rhombohedral AlScY2O6 [R-3] by SevenNet-l3i5+D3(BJ) (machine-learned potential) -> volume per atom 11.4 Å^3/atom
L21 Co2MnSi, (001) in-plane biaxial strain of +0.8% by PBEsol -> volume per atom 10.8 Å^3/atom; vs observed: unstrained Co2MnSi (Fm-3m): volume = 11.09 Å³/atom (diffraction)
monoclinic In4AgCo2Ti4 [P2/m] by r²SCAN -> volume per atom 17.6 Å^3/atom
orthorhombic BiCoLa4Sb [Amm2] by r2SCAN+rVV10 -> volume per atom 29.8 Å^3/atom
D019 SnNi3, at 2 gigapascals by PBEsol -> volume per atom 12.3 Å^3/atom; vs observed: SnNi3 (P63/mmc) at ambient pressure: volume = 12.89 Å³/atom (diffraction)
orthorhombic MoW5Nb [Fmm2] by HSE06 -> volume per atom 16.0 Å^3/atom
rhombohedral In5Ga2As2Sb5 [R3m], at 1.5 gigapascals by PBEsol -> volume per atom 30.2 Å^3/atom
tetragonal PtCoMnMg [P-42m], (100) in-plane biaxial strain of -1% by HSE06 (remark: doubtful: the cells may be in different spin or electronic states, so their differences needn't come from the stated change) -> volume per atom 15.2 Å^3/atom